Computed values

crystal  space group  observed  functional  result
La₂Si₂O₇ (lanthanum disilicate)  P1  -  r²SCAN  mean phonon frequency (La) 136 cm-1; mean phonon frequency (Si) 579 cm-1; mean phonon frequency (O) 467 cm-1
TiHf₃N₄  R3̄m  -  r²SCAN  mean phonon frequency (Hf) 140 cm-1; mean phonon frequency (Ti) 216 cm-1; mean phonon frequency (N) 504 cm-1
GaFeMnO₄  Imma  -  r²SCAN+U  mean phonon frequency (Mn) 212 cm-1; mean phonon frequency (Fe) 246 cm-1; mean phonon frequency (Ga) 226 cm-1; mean phonon frequency (O) 443 cm-1
stannite copper manganese tin selenide  -  -  r²SCAN  mean phonon frequency 140 cm-1; Debye temperature of the mean phonon frequency 269 K; widest phonon gap 12 cm-1; zero point energy 26.0 meV/atom; isochoric specific heat at 298 K 0.309 J/(g K)
PdNiAg₂O₄  P2/m  -  r²SCAN+U  mean phonon frequency (Ag) 120 cm-1; mean phonon frequency (Ni) 234 cm-1; mean phonon frequency (Pd) 266 cm-1; mean phonon frequency (O) 471 cm-1
ZrGeTe₄  Cmc2₁  -  r²SCAN+rVV10  mean phonon frequency (Zr) 169 cm-1; mean phonon frequency (Ge) 160 cm-1; mean phonon frequency (Te) 105 cm-1
Ga₂CoGd  Cmmm  -  r²SCAN  mean phonon frequency (Gd) 89 cm-1; mean phonon frequency (Co) 184 cm-1; mean phonon frequency (Ga) 160 cm-1
RuO2  Pa-3  RuO2 (P42/mnm): Debye temperature 544 K (single crystal, calorimetric, T^3 term of specific heat down to 2 K)  r²SCAN  mean phonon frequency 424 cm-1; Debye temperature of the mean phonon frequency 814 K; widest phonon gap 26 cm-1; zero point energy 78.9 meV/atom; isochoric specific heat at 298 K 0.395 J/(g K)
Cr₂ScYO₈  F222  -  r²SCAN+U  mean phonon frequency (Y) 188 cm-1; mean phonon frequency (Sc) 202 cm-1; mean phonon frequency (Cr) 398 cm-1; mean phonon frequency (O) 415 cm-1
chalcopyrite ZnGeSb2  I-42d  -  r²SCAN+rVV10  mean phonon frequency 144 cm-1; Debye temperature of the mean phonon frequency 277 K; widest phonon gap 10 cm-1; zero point energy 26.8 meV/atom; isochoric specific heat at 298 K 0.249 J/(g K)
Fe₂Sr₃O₅  Immm  -  r²SCAN+U  mean phonon frequency (Sr) 145 cm-1; mean phonon frequency (Fe) 222 cm-1; mean phonon frequency (O) 345 cm-1
RuK₂Cs₂O₄  C2/m  -  r²SCAN  mean phonon frequency (Cs) 72 cm-1; mean phonon frequency (K) 132 cm-1; mean phonon frequency (Ru) 199 cm-1; mean phonon frequency (O) 348 cm-1
MoCrS₄  P6̄m2  -  r²SCAN+rVV10  mean phonon frequency 288 cm-1; Debye temperature of the mean phonon frequency 552 K; widest phonon gap 0 cm-1; zero point energy 53.5 meV/atom; isochoric specific heat at 298 K 0.456 J/(g K)
CaZnAsF  P4/nmm  -  r²SCAN  mean phonon frequency (Ca) 177 cm-1; mean phonon frequency (Zn) 137 cm-1; mean phonon frequency (As) 155 cm-1; mean phonon frequency (F) 258 cm-1
AgTaF6  P-31c  -  r²SCAN  mean phonon frequency (Ag) 78 cm-1; mean phonon frequency (Ta) 170 cm-1; mean phonon frequency (F) 295 cm-1
pyrite-type zinc disulfide  -  -  r²SCAN  mean phonon frequency (Zn) 114 cm-1; mean phonon frequency (S) 264 cm-1
KF·2H₂O  Pmc2₁  -  r²SCAN+rVV10  mean phonon frequency (K) 127 cm-1; mean phonon frequency (O) 347 cm-1; mean phonon frequency (H) 1706 cm-1; mean phonon frequency (F) 205 cm-1
Hg₃Yb  P6₃/mmc  -  r²SCAN  mean phonon frequency (Yb) 68 cm-1; mean phonon frequency (Hg) 55 cm-1
tetragonal PdO  P42/mmc  -  r²SCAN  mean phonon frequency (Pd) 196 cm-1; mean phonon frequency (O) 506 cm-1
CoZnGeO₄  P4₁22  -  r²SCAN+U  mean phonon frequency (Zn) 187 cm-1; mean phonon frequency (Co) 224 cm-1; mean phonon frequency (Ge) 280 cm-1; mean phonon frequency (O) 482 cm-1
SnMnGeO₆  P4₂nm  -  r²SCAN+U  mean phonon frequency (Mn) 342 cm-1; mean phonon frequency (Sn) 217 cm-1; mean phonon frequency (Ge) 268 cm-1; mean phonon frequency (O) 494 cm-1
Sb₄Se₃S₃  Pmc2₁  -  r²SCAN+rVV10  mean phonon frequency (Sb) 100 cm-1; mean phonon frequency (Se) 131 cm-1; mean phonon frequency (S) 203 cm-1
Pr₂Ru₂O₇ (praseodymium ruthenate)  Fd3̄m  -  r²SCAN  mean phonon frequency 330 cm-1; Debye temperature of the mean phonon frequency 634 K; widest phonon gap 0 cm-1; zero point energy 61.4 meV/atom; isochoric specific heat at 298 K 0.365 J/(g K)
double perovskite MgCa₂TeO₆  -  -  r²SCAN  mean phonon frequency (Ca) 215 cm-1; mean phonon frequency (Mg) 322 cm-1; mean phonon frequency (Te) 269 cm-1; mean phonon frequency (O) 443 cm-1